DFT results

SrAg₆Si₂ (P4/mmm) | r2SCAN | cell volume per atom 19.0 Å3/atom
AgPtCu2 (P2/c) | EAM (force field) | cell volume per atom 13.7 Å3/atom
Pt₂Ni₃TiAl₆ (Amm2) | r2SCAN | cell volume per atom 13.4 Å3/atom
ordered GaSb₀.₂₅As₀.₇₅ (Cm) | LDA | cell volume per atom 23.9 Å3/atom
ZrW2TiC4 (C2/m), +2.4% biaxial strain in the (001) plane | PBEsol | cell volume per atom 11.0 Å3/atom
CsScH₂P₂O₈ (P2₁/c), +4.5% [100] uniaxial strain | MACE-MPA-0 (machine-learned potential) | cell volume per atom 13.9 Å3/atom [expt.: unstrained CsScH2P2O8 (P21/c): volume = 12.88 Å³/atom (295 K, diffraction)]
BiCuHf2N4 (Cmcm) | PBEsol | cell volume per atom 12.6 Å3/atom
InGe₂Te₃ (Immm), +1.5% isotropic strain within the (001) plane | PET-OMat-S (machine-learned potential) | cell volume per atom 28.9 Å3/atom
Al₂HfVN₄ (R3m) | PET-OMat-S (machine-learned potential) | cell volume per atom 9.4 Å3/atom
NiAg4Al5 (P3m1), -3% biaxial strain in the (0001) plane | PET-OMat-S (machine-learned potential) | cell volume per atom 15.6 Å3/atom
Pt₃NiS₈ (R-3m), +0.8% isotropic strain within the (10-10) plane | rev-vdW-DF2 | cell volume per atom 19.5 Å3/atom
PdInF₆ (P-1), -1.2% [100] uniaxial strain | SevenNet-0 (machine-learned potential) | cell volume per atom 14.4 Å3/atom
HgInGa₄Se₈ (P-42m), +1% isotropic strain within the (001) plane | r2SCAN | cell volume per atom 26.9 Å3/atom
CoMo₂Si₂ (C2/m) | r2SCAN | cell volume per atom 13.2 Å3/atom
A15 V₃Sn (Pm-3n), -1% isotropic strain within the (111) plane | HSE06 | cell volume per atom 14.8 Å3/atom [expt.: unstrained V3Sn (Pm-3n): volume = 15.44 Å³/atom (diffraction)]
ordered WS₀.₇₅Se₁.₂₅ (Pm), +0.8% isotropic strain within the (001) plane | r²SCAN+D3(BJ) | cell volume per atom 19.8 Å3/atom